Computed values

[r²SCAN] CaBeO2 [I-42d]: formation enthalpy = -2.9 eV per atom
[GGA-PBE] TiCu [Pmma]: volume per atom = 15 Å^3/atom [experiment: TiCu (P4/mmm): volume 14.08 Å³/atom (diffraction)]
[r²SCAN] SrB2C2 [P4/mbm, No. 127]: volume per atom = 12 Å^3/atom
[GGA-PBE] TiPdAs [Pnma]: net magnetization = 0.0 μ_B/atom
[r²SCAN] CsPtF6 [R-3m]: maximum local magnetic moment = 0.40 μ_B, saturation magnetic polarisation Js = 0.00 T
[GGA-PBE] HfRu2Si [Fm-3m, No. 225]: formation enthalpy = -0.8 eV per atom
[HSE] Sn2Cs2S5 [I-42m, No. 121]: calculated band gap = 2.8 eV
[r2SCAN+D4] PCl4Br [Cm, No. 8]: calculated direct gap Eg^dir = 2.77 eV
[r2SCAN+rVV10] CrGa2S4 [C2/m, No. 12]: volume per atom = 20 Å^3/atom
[r2SCANh] SnSO3 [R-3, No. 148]: net magnetization = 0.0 μ_B/atom
[r²SCAN] MnFeB2 [Amm2]: formation enthalpy = -0.4 eV per atom
[r2SCAN+rVV10] Ti11Na4O24 [P21/m, No. 11]: calculated density = 3.38 g/cm³, decomposition energy (negative if stable) = 41 meV atom⁻¹, atomization energy per atom = 6.41 eV per atom
[GGA-PBE] Cu3NiGd2 [Pmc21, No. 26]: volume per atom = 18 Å^3/atom
[HSE] boron thiophosphate (BPS4) [I-4, No. 82]: calculated band gap = 3.4 eV [experiment: BPS4 (alloy, Ibam): band gap 3.3 eV (UV-vis-NIR spectroscopy)]
[r2SCAN+U] FeMgCl4 [Fdd2, No. 43]: net magnetization = 0.0 μ_B/atom
[PBEsol+DMFT at 600 K with a fixed double counting, paramagnetic] Ni4Mn2Ba3As6 [I4/mmm, No. 139], double counting: fixed, kelvin: 600: gap in the paramagnetic DMFT spectral function = 0.0 eV, largest long-time local moment (z component, paramagnetic DMFT) = 3.7 μ_B, max. local √⟨m_z²⟩ (DMFT) = 3.83 μ_B
[r²SCAN] ThCr2Si2-type Ir2LuSi2: modulus of rigidity = 111 GPa, Young's modulus E = 281 GPa
[r²SCAN] PbCdPt [Pnma, No. 62]: modulus of rigidity = 24 GPa, Young's modulus E = 65 GPa
[r2SCAN+U] CoTl3Cl6 [P21/c, No. 14]: volume per atom = 27 Å^3/atom
[r²SCAN] Ru4Cu3LaO12 [Im-3, No. 204]: formation enthalpy = -1.4 eV per atom
[GGA-PBE] WAlO4 [C2/m, No. 12]: calculated density = 7.48 g/cm³, decomposition energy (negative if stable) = 13 meV atom⁻¹, atomization energy per atom = 6.51 eV per atom [experiment: density 7.69 g/cm³ (single crystal)]
[r2SCAN+rVV10] cubic europous chloride: formation enthalpy = -2.8 eV per atom [experiment: EuCl2 (Pnma): formation enthalpy -195.8 kcal/mol, or -2.83 eV/atom (298 K, solution calorimetry)]
[r²SCAN] Co3Na2O6 [C2/m, No. 12]: formation enthalpy = -1.5 eV per atom
[r²SCAN] Fe2ZnS4 [I-4, No. 82]: maximum local magnetic moment = 3.41 μ_B, saturation magnetic polarisation Js = 0.00 T, energy of the lowest non-ferromagnetic order relative to the ferromagnetic state = -495.6 meV per magnetic atom